DFT (PBE) run on SrCdDySbO6 (F-43m) finished: volume = 14.5 Å3/atom
r2SCAN+D3(BJ) run on GaSe (Fm-3m) finished: formation energy per atom = -0.41 eV atom⁻¹ [measured: GaSe (P-6m2): formation enthalpy = -159 kJ/mol (298 K)]
MACE-MPA-0+D3(BJ) (machine-learned potential) run on MoSSe (P-3m1), -4.5% biaxial strain in the (0001) plane finished: lowest optical phonon frequency at Γ (imaginary shown as negative) = 17.75 cm⁻¹
DFT (PBEsol) run on GaInO3 (R32, rhombohedral), (0001)-plane biaxial strain: +2%, cell clamped out of plane finished: average nearest-neighbor distance = 2.061 Å, shortest center-to-vertex distance in the In coordination polyhedron = 2.122 Å, maximum first-shell In–neighbour separation r_max = 2.306 Å